Measurements on Cs2NaScCl6 (Fm-3m) find a highest zone-centre phonon of 294 cm⁻¹ (Raman spectroscopy).
Task: estimate the r²SCAN+rVV10 result for double perovskite Cs₂NaScCl₆.
Answer: ω_max(Γ) without LO-TO splitting 304 cm-1, phonon frequency ω of the strongest Raman-active mode with 120 < ω < 400 cm⁻¹ 147 cm-1, Raman efficiency of the most intense line between 120 and 400 cm⁻¹ 115.0 10⁻⁹ per cm and steradian, total Raman scattering efficiency in the 120–400 cm⁻¹ range (excluding LO modes) 171.5 10⁻⁹ per cm and steradian and area fraction of the most intense Raman band in the 120–400 cm⁻¹ range among all bands above 50 cm⁻¹ (excluding longitudinal modes) 61 %

Q: What does r2SCAN meta-GGA give for KAl(CN₂)₂ (space group I4/mcm, tetragonal)?
A: The ω_max(Γ) without LO-TO splitting is 2171 cm-1, the phonon frequency ω of the strongest Raman-active mode with 120 < ω < 400 cm⁻¹ is 179 cm-1, the Raman efficiency of the most intense line between 120 and 400 cm⁻¹ is 158.0 10⁻⁹ per cm and steradian, the total Raman scattering efficiency in the 120–400 cm⁻¹ range (excluding LO modes) is 222.2 10⁻⁹ per cm and steradian and the peak area of the strongest Raman mode in the 120–400 cm⁻¹ region normalized to the area of the entire spectrum is 39 %.

Q: What does r2SCAN meta-GGA give for MgRu₂Si₂ (space group I4/mmm, tetragonal)?
A: The ω_max(Γ) without LO-TO splitting is 481 cm-1, the wavenumber of the softest optical phonon is 130 cm-1 and the root-mean-square vibrational frequency is 278 cm-1.

Task: estimate the r2SCAN meta-GGA result for LaAu2In2 (space group I4/mmm).
Answer: ω_max(Γ) without LO-TO splitting 152 cm-1, wavenumber of the softest optical phonon 40 cm-1 and ν(La) for oscillation in unison with its own images 70 cm-1

Task: estimate the r²SCAN+rVV10 result for CaZnBr₄ (space group I4₁/a, tetragonal).
Answer: ω_max(Γ) without LO-TO splitting 218 cm-1, phonon frequency ω of the strongest Raman-active mode with 120 < ω < 400 cm⁻¹ 183 cm-1, Raman efficiency of the most intense line between 120 and 400 cm⁻¹ 150.9 10⁻⁹ per cm and steradian, total Raman scattering efficiency in the 120–400 cm⁻¹ range (excluding LO modes) 204.1 10⁻⁹ per cm and steradian and peak area of the strongest Raman mode in the 120–400 cm⁻¹ region normalized to the area of the entire spectrum 38 %

Task: estimate the r2SCAN meta-GGA result for CuAl2-type TiN₂.
Answer: ω_max(Γ) without LO-TO splitting 1006 cm-1, wavenumber of the softest optical phonon 335 cm-1 and root-mean-square vibrational frequency 566 cm-1

Q: What does r2SCAN meta-GGA give for Li₂Ge₂Br₃Cl₃ (space group R3, rhombohedral)?
A: The ω_max(Γ) without LO-TO splitting is 308 cm-1, the phonon frequency ω of the strongest Raman-active mode with 120 < ω < 400 cm⁻¹ is 139 cm-1, the Raman efficiency of the most intense line between 120 and 400 cm⁻¹ is 316.6 10⁻⁹ per cm and steradian, the total Raman scattering efficiency in the 120–400 cm⁻¹ range (excluding LO modes) is 1521.8 10⁻⁹ per cm and steradian and the peak area of the strongest Raman mode in the 120–400 cm⁻¹ region normalized to the area of the entire spectrum is 13 %.

Q: What does r2SCAN meta-GGA give for double perovskite Ba₂LuNbO₆?
A: The ω_max(Γ) without LO-TO splitting is 805 cm-1, the phonon frequency ω of the strongest Raman-active mode with 120 < ω < 400 cm⁻¹ is 383 cm-1, the Raman efficiency of the most intense line between 120 and 400 cm⁻¹ is 56.1 10⁻⁹ per cm and steradian, the total Raman scattering efficiency in the 120–400 cm⁻¹ range (excluding LO modes) is 56.1 10⁻⁹ per cm and steradian and the peak area of the strongest Raman mode in the 120–400 cm⁻¹ region normalized to the area of the entire spectrum is 16 %.